DFT results

| Formula | Space group | Case | experiment | Functional | Remark | Result |
|---|---|---|---|---|---|---|
| V3NbMn2 | P4/mmm | - | - | r2SCAN | - | density of states N(E) averaged over approximately E_F ± 0.2 eV 0.661 states/eV per atom; G_VRH 72.63 GPa; modulus of elasticity (Hill average) 196.3 GPa; single-crystal elastic constant C11 401.0 GPa; single-crystal elastic constant C12 122.0 GPa; single-crystal elastic constant C13 175.1 GPa |
| MgTaPt2 | Fm-3m | - | - | r2SCAN+SOC | - | density of states N(E) averaged over approximately E_F ± 0.2 eV 0.647 states/eV per atom |
| Mn4Fe7RhSi4 | No. 215 | - | - | PBEsol | - | volume per atom 10.8 Å³/atom |
| Be2CuAlTe4 | No. 121 | - | - | PBEsol | - | electron band mass 0.38 mₑ |
| ordered Sn0.5Ge0.5S0.5Se0.5 | No. 6 | shear strain of +2.25% between the [100] and [001] directions | - | r2SCAN+rVV10 | - | electron band mass 0.31 mₑ |
| AuGaS2 | P42/m | - | - | PBEsol | - | ΔE_f -0.41 eV atom⁻¹ |
| Ta2W2Ru | I4/mmm | - | - | PBEsol | without LO-TO splitting | highest phonon wavenumber at q = 0 (without LO–TO splitting) 204 cm⁻¹ |
| hexagonal lithium peroxide | - | ε_biax = -4.5% in the (10-10) plane, all other strains zero | unstrained LiO (P63/mmc): optical gap = 3.0 eV (powder, 295 K, UV/Vis diffuse reflectance) | QSGW | - | computed band gap 7.73 eV |
| CuAu-ordered Ga2PAs | P-4m2 | +2% biaxial strain in the (001) plane | - | GFN1-xTB (tight binding) | - | strain energy 5.244 meV per atom; average in-plane normal stress (+ tensile, − compressive) 1.774 GPa |
| TiPt2S2Se4 | No. 156 | at p = 1 GPa | - | r2SCAN+D3(BJ) | - | unit-cell edge length a 3.614 Å; length of lattice vector c 16.00 Å; density ρ 7.508 g/cm^3; mean nearest-neighbour distance 2.469 Å; shortest Se–neighbor distance in the first coordination shell 2.479 Å; longest center-to-vertex distance in the Se coordination polyhedron 2.585 Å |
| IrPd2AgO6 | R3 | - | - | PBEsol | - | density of states N(E) averaged over approximately E_F ± 0.2 eV 0.643 states/eV per atom |
| Rh5Al3 | Cmmm | - | - | SCAN+rVV10 | - | density of states N(E) averaged over approximately E_F ± 0.2 eV 0.512 states/eV per atom |